Simulation summary

rock-salt indium(III) nitride, 12 GPa by DFT-PBEsol => calculated smallest direct gap 1.502 eV; vs expt.: InN (P63mc) at ambient pressure: band gap 0.7 eV (approximate)
Cs2Sn2Cl3Br3 in Pmm2 by DFT (r2SCAN) => calculated smallest direct gap 1.140 eV; vs expt.: CsSnCl1.5Br1.5 (alloy, Pm-3m): band gap 2.26 eV (diffuse reflectance)
YScInN3 in P3m1, +4.5% shear strain between [11-20] and [1-100] by GW (G₀W₀@PBE) => calculated smallest direct gap 2.637 eV
rhombohedral Ga3ScO6 in R3, No. 146 by DFT-PBE => calculated smallest direct gap 3.156 eV